α-strontium manganese trioxide (P6₃/mmc) by DFT-PBEsol (remark: not the ground state) => computed energy band gap 0.2 eV; vs measured: SrMnO3 (4H hexagonal perovskite, P63/mmc): band gap 2.5 eV (film, UV-Vis transmission)
ScAlN₂ (P3m1), -1.5% biaxial strain in the (0001) plane by DFT-HSE06 => computed energy band gap 4.4 eV
Zr₃Ge₃N₈ (R3) by PET-OMat-S (machine-learned potential) => lowest zone-center optical phonon frequency (negative if imaginary) 74.94 cm^-1
Nb (Im-3m), +2% biaxial strain in the (001) plane, other dimensions held by GFN1-xTB (tight binding) => E(ε) − E(0) 11.19 meV per atom, mean in-plane stress (negative in compression) 3.848 GPa
Zn₂SSe (P3m1) by GW (G0W0 from PBEsol) => computed energy band gap 2.6 eV
BiSb₅Te₆ (P3m1) by PBEsol0 (remark: doubtful: the step to a band edge, which was taken from another method's bands, may not hold here) => computed energy band gap 0.6 eV
YSeH (P6̄m2), +1% biaxial strain in the (0001) plane by DFT-PBE (remark: without LO-TO splitting) => highest-frequency Γ mode without LO–TO splitting 1006 cm^-1
Sb₄S₃Te₃ (C2/m), +1.2% uniaxial strain along [001] by PBE+D3(BJ) => mean atomic volume 28 Å3/atom
MgZn2Te3 (P-4m2), +4.5% shear strain between [100] and [001] by GLLB-SC => computed smallest direct gap 2.391 eV
aluminium thiophosphate (I222), +2.4% biaxial strain in the (001) plane by rev-vdW-DF2 (remark: without LO-TO splitting) => highest-frequency Γ mode without LO–TO splitting 552 cm^-1
Ge₂STe (Pm), +1.6% biaxial strain in the (001) plane, other dimensions held by DFT-HSE06 => computed energy band gap 0.5 eV
GeSiO4 (Cmmm), +2% uniaxial strain along [001], other dimensions held by DFT-PBEsol => average distance from each atom to its closest neighbor 1.827 Å, minimum first-shell coordination distance d_min of O 1.808 Å, longest O bond length in the first coordination shell 1.928 Å
Na₂PdC₂ (P3̄m1) by DFT-PBE => computed smallest direct gap 0.907 eV; vs measured: smallest direct gap 2.09 eV (powder, diffuse reflectance)
GeC₅ (P3m1), +1.2% biaxial strain in the (0001) plane by DFT-PBEsol => mean atomic volume 8 Å3/atom
Pb₄MnAs₃O₁₃ (R3m) by PBE+U => formation energy from the elements -1.6 eV per atom
RbLiF2 (C2/c), +2.4% uniaxial strain along [100], other dimensions held by HSE06@PBE => computed energy band gap 8.5 eV
W₃MoSe₈ (Imm2), -4.5% biaxial strain in the (010) plane, other dimensions held by PBE+D3(BJ) => hole effective mass (harmonic mean over directions) 0.579 m0, E(ε) − E(0) 66.13 meV per atom, mean in-plane stress (negative in compression) -13.00 GPa
Ruddlesden-Popper Sr2ZrO4 (I4/mmm) by rigid-ion Morse (force field) => mean atomic volume 16 Å3/atom
Hf₃SnO₈ (Cmmm) by DFT-r2SCAN => crystal density 10.11 g/cc, average distance from each atom to its closest neighbor 2.179 Å, lattice constant a 7.176 Å, b-axis lattice constant 10.09 Å, cell parameter along the c axis 3.548 Å, average nearest-neighbor distance at the 8-coordinate Sn site 2.187 Å
antimony(III) sulfide, isolated sheet, on the lattice of Sb2Se3 by DFT-PBE => electron affinity 4.7 eV
Co₂PdNi (R3̄m), -1% biaxial strain in the (0001) plane by DFT-PBEsol => mean atomic volume 11 Å3/atom
TiMoN₂ (P6₃/mmc), -2% biaxial strain in the (0001) plane by PBE+rVV10L => near-Fermi-level density of states (DOS, window half-width ≈ 0.2 eV) 0.330 states/eV per atom
Ba₃SeTe₂ (P6̄m2) by PET-OMat-S (machine-learned potential) => elastic stiffness coefficient c44 16.70 GPa
HfWO₅ (Pm) by PET-MAD-S 1.6 (machine-learned potential) => mean atomic volume 13 Å3/atom